Simulation summary

Task: estimate the PBE result for Ru3CoSi4 (Pm, #6).
Answer: total magnetic moment per atom 0.06 μB/atom

Task: estimate the PBE result for Fe3Hf7B2C6 (P6/mmm, #191).
Answer: total magnetic moment per atom 0.08 μB/atom

Task: estimate the PBE result for a nanosheet of TiZrV2S8.
Answer: total magnetic moment per atom 0.17 μB/atom

As measured, CrPt3 (Pm-3m) has a net moment of 0.63 μB/atom (from the magnetisation, on an annealed alloy).
Q: What does optB88-vdW give for L12 CrPt3 (Pm-3m)?
A: The total magnetic moment per atom is 0.69 μB/atom.

Task: estimate the PBE result for Bi2MnCa (P4/nmm, #129) (remark: not the ground state).
Answer: total magnetic moment per atom 0.93 μB/atom

Q: What does PBE give for AlMn2O4 (Imma, #74) (biaxially strained by +1.5% in the (001) plane)?
A: The total magnetic moment per atom is 0.00 μB/atom.

Task: estimate the PBE result for Cr8Ni12B6Sn3 (Fm-3m, #225).
Answer: total magnetic moment per atom 0.00 μB/atom

Q: What does PBE give for Mn3NiN (manganese nickel nitride) (Pm-3m, #221)?
A: The total magnetic moment per atom is 1.80 μB/atom.

Task: estimate the PBE result for LaFe3Sn2 (P6/mmm) (+1.6% biaxial strain in the (0001) plane).
Answer: total magnetic moment per atom 1.03 μB/atom

Task: estimate the PBE result for Pt3Co3Ti2 (P6_3/mmc, #194).
Answer: total magnetic moment per atom 0.37 μB/atom

Q: What does r²SCAN give for WMn3P2As2 (Pm, #6) (biaxially strained by +3.6% in the (001) plane)?
A: The total magnetic moment per atom is 0.92 μB/atom.

Q: What does PBEsol give for Ni2Pd3PtFe2 (Amm2, #38)?
A: The total magnetic moment per atom is 1.13 μB/atom.